First-principles data

[PBEsol] Sc2InAlN4 [Cmmm] (remark: without LO-TO splitting): highest zone-center phonon frequency = 656 cm-1
[PBEsol] Cd₂Ge₂La [#164]: volume = 24.1 Å³/atom
[r2SCAN] CTaTi [#156]: resistivity times mean free path, ρλ (in the basal plane) = 8.695 10⁻¹⁶ Ω m², resistivity times mean free path, ρλ (along c) = 7.745 10⁻¹⁶ Ω m²
[SevenNet-l3i5 (machine-learned potential)] Al₃S₂ [#155] (remark: without LO-TO splitting): highest zone-center phonon frequency = 342 cm-1
[MACE-MPA-0 (machine-learned potential)] Li2ZrN2 [P-3m1]: volume = 10.4 Å³/atom
[PET-MAD-S 1.6 (machine-learned potential)] Mg₃O₄Zn [#221], (001)-plane biaxial strain: -3%: volume = 9.0 Å³/atom
[PBEsol] half-Heusler NiSbY, at a pressure of 4.5 GPa: static dielectric constant = 20.5
[PBEsol] B1 lead(II) sulfide: shear modulus (Hill average) = 32.99 GPa, Young's modulus (Hill average) = 83.64 GPa, elastic constant C11 = 148.6 GPa, elastic constant C12 = 15.69 GPa, elastic constant C44 = 19.79 GPa, highest zone-centre vibration of the computed cell = 114.7 cm⁻¹; vs expt.: shear modulus = 27.9 GPa (isotropic average of measured elastic constants), Young's modulus = 71.5 GPa (galena), C11 = 127 GPa (rock salt, 300 K), C12 = 29.8 GPa (galena, single crystal, 298 K), C44 = 23 GPa (300 K)